monoclinic W₂Mo₅ [C2/m, monoclinic] | WC | volume: 16 Å^3/atom
monoclinic CdSn₅S₆ [Pm, monoclinic], -1.5% biaxial strain parallel to (010) | rVV10 | volume: 25 Å^3/atom
cubic WN₂ (tungsten dinitride) [Fd3̄m, cubic], +4.5% strain applied along the [001] axis | PBEsol | volume: 26 Å^3/atom; vs expt.: unstrained WN2 (R-3m): volume = 13.18 Å³/atom (diffraction)
Mo3WS8 [Imm2], +1.5% uniaxial strain along [001] | PBE+D3(BJ) | volume: 17 Å^3/atom
W2N [P42/mnm] | MACE-MPA-0 (machine-learned potential) | volume: 13 Å^3/atom
orthorhombic La₂PtSi₆ [Amm2, orthorhombic], -2.4% biaxial strain parallel to (001) | PET-OMat-S (machine-learned potential) | volume: 20 Å^3/atom
rock-salt ScP [Fm-3m] | PBEsol | volume: 18 Å^3/atom; vs expt.: volume = 18.74 Å³/atom (diffraction)
HgZn3S4 [P3m1] | PBEsol | volume: 21 Å^3/atom
MgGaB2C2 [Pmm2] | PET-OMat-S (machine-learned potential) | volume: 11 Å^3/atom
monoclinic YSc₂InN₄ [P2/m, monoclinic], +1% strain applied along the [001] axis | PET-MAD-S 1.6 (machine-learned potential) | volume: 13 Å^3/atom
W3MoIr2Cu2 [Pm], +3% biaxial strain in the (010) plane | PBEsol | volume: 15 Å^3/atom
trigonal MoVTe₂Se₂ [P3m1, trigonal] | rev-vdW-DF2 | volume: 23 Å^3/atom